Calculated properties

tungsten trioxide [P-421m], +1.5% biaxial strain in the (001) plane | PBEsol | wavenumber of the lowest-lying optical phonon at the Brillouin zone centre (negative if imaginary) 54.71 cm⁻¹
Cs2InBiI6 [R-3] | PET-MAD-S 1.6+D3(BJ) (machine-learned potential) (remark: without LO-TO splitting) | highest optical phonon frequency at Γ 118 cm⁻¹
titanium dioxide(B) [C2/m], +1% uniaxial strain along [010] | PBEsol | volume 12 Å³ per atom [experiment: unstrained TiO2 (P42/mnm): volume 10.40 Å³/atom (diffraction)]
GaAl4N5 [I-4], at 10 GPa | PBEsol | wavenumber of the lowest-lying optical phonon at the Brillouin zone centre (negative if imaginary) 250.4 cm⁻¹ | orientation-averaged phonon thermal conductivity at room temperature 115.7 W/(m·K) | basal-plane (⊥ c) lattice thermal conductivity at room temperature 118.8 W/(m·K) | lattice thermal conductivity κ_L along c at room temperature 109.5 W/(m·K) | average κ_L at room temperature (isotopically pure) 120.2 W/(m·K)
H2 Hf1 Te1 [R-3m] | PET-OMAD-S+D3(BJ) (machine-learned potential) | elastic constant C44 7.48 GPa | Voigt-Reuss-Hill Poisson ratio ν_VRH 0.302
Al1 Mg1 Ni2 [P4/mmm], +2.25% uniaxial strain along [110], other dimensions held | AM05 (remark: without LO-TO splitting) | highest optical phonon frequency at Γ 322 cm⁻¹
Ga2 Mn1 S2 Se2 [P1] | PBEsol+SOC | net spin moment 0.7 Bohr magnetons per atom
Pd2 Pt1 V1 [P4/mmm] | HSE06 | volume 15 Å³ per atom
alpha-PbO2 [Pbcn], -1% uniaxial strain along [100] | HSE06 | calculated E_g^dir 0.353 eV | energy relative to the unstrained structure 0.406 meV/atom | σ_uniaxial (tensile > 0) -0.983 GPa
Bi1 Br1 Zn1 [Cmcm], on the lattice of ZnBiI | HSE06+D3(BJ) | wavenumber of the lowest-lying optical phonon at the Brillouin zone centre (negative if imaginary) 18.55 cm⁻¹
ordered Hf0.5Ti0.5TaGe [P4mm] | r2SCAN+SOC | density of states within about 0.4 eV of the Fermi energy 0.471 states/eV per atom | ΔE_mix vs. P4/nmm HfTaGe and P4/nmm TiTaGe 9.747 meV/atom
CsK3S2 [P-4m2] | PET-MAD-S 1.6 (machine-learned potential) | volume 37 Å³ per atom